At the HSE level, Co₂Ni₃Ru₃ (No. 71) (remark: doubtful) shows a mixing energy relative to CoNi₃ and CoRu₃ in the P4/mmm structure of -149.5 meV atom⁻¹.
According to PET-OMAD-S (machine-learned potential), Au has a G_VRH of 17.57 GPa, an E_Hill of 50.86 GPa, an elastic stiffness constant C11 of 176.6 GPa, an elastic stiffness constant C12 of 152.9 GPa, an elastic stiffness constant C44 of 22.94 GPa and a Poisson's ratio (Voigt–Reuss–Hill average) of 0.447. As measured, Au (Fm-3m) has a shear modulus of 28 GPa (hard), a Young's modulus of 78.5 GPa (fcc), a C11 of 192.9 GPa (fcc, single crystal, 298 K, adiabatic), a C12 of 163 GPa (fcc, 298 K), a C44 of 41.95 GPa (single crystal, 293 K, adiabatic) and a Poisson's ratio of 0.412 (treated as isotropic solid).
At the LDA level, BaCaSe2 (P63/mmc) shows a mean atomic volume of 29.0 Å^3/atom.
At the HSE level, Mo8CrW (P-1) shows a mean atomic volume of 15.1 Å^3/atom.
According to LDA, Hf2Ta2Al3 (P6/mmm) has a DOS near EF (about ±0.2 eV) of 0.724 states/eV per atom.
At the PBEsol+DMFT level, LaNiGe₃ (No. 107) shows a maximum PM-phase persistent d-shell moment of 0.023 Bohr magnetons, a maximum instantaneous local moment of a d shell of 0.979 Bohr magnetons and a m*/m_band of 1.049.
At the MACE-MPA-0 (machine-learned potential) level, La₃Y₃Zn₃Al₂Ga (No. 44) shows a G_VRH of 28.64 GPa, an E_Hill of 72.89 GPa, a highest zone-center phonon frequency of the computed cell of 201.1 cm-1, a mixing energy relative to LaYZnAl and LaYZnGa in the F4̄3m structure of -1.052 meV atom⁻¹, a Poisson's ratio (Voigt–Reuss–Hill average) of 0.273 and an isotropic aggregate VP of 4.069 km s⁻¹.
According to MACE-MPA-0 (machine-learned potential), LaTaN₂O (No. 26) (remark: without LO-TO splitting) has a highest-frequency Γ mode without LO–TO splitting of 879 cm-1.
At the DD-r2SCANH level, 10H-ZnS (P63mc) (-1.5% biaxial strain in the (11-20) plane) shows a calculated E_gap of 4.00 eV. When unstrained ZnS (phase not stated) is measured, the band gap is 3.8 eV (direct).
At the PET-MAD-S 1.6 (machine-learned potential) level, YSF (No. 62) (-1% biaxial strain in the (001) plane) shows a mean atomic volume of 20.2 Å^3/atom. When unstrained YSF (P63/mmc) is measured, the volume is 19.75 Å³/atom (diffraction).
According to LDA, Cu₂GeSTeSe (No. 4) (on the lattice of Cu2SnSTeSe) (remark: doubtful: the gap is so narrow that the bands may be crossed or inverted) has a calculated E_gap of 0.02 eV.
According to HSE, In₈Bi₇P (No. 216) has a calculated E_gap of 0.00 eV.
According to GGA-PBEsol, BaAg₂P₄ (No. 70) has a formation energy per atom of -0.31 eV/atom.
According to GGA-PBEsol, La₃Y₃Zn₃AlGa₂ (No. 44) (remark: without LO-TO splitting) has a highest-frequency Γ mode without LO–TO splitting of 231 cm-1.
At the SevenNet-0 (machine-learned potential) level, Mn₄RhAu₃ (No. 139) (remark: not the ground state; without LO-TO splitting) shows a highest-frequency Γ mode without LO–TO splitting of 190 cm-1.
According to r2SCAN+rVV10, PbSO (No. 18) has a lowest zone-center optical phonon frequency (negative if imaginary) of 22.87 cm-1.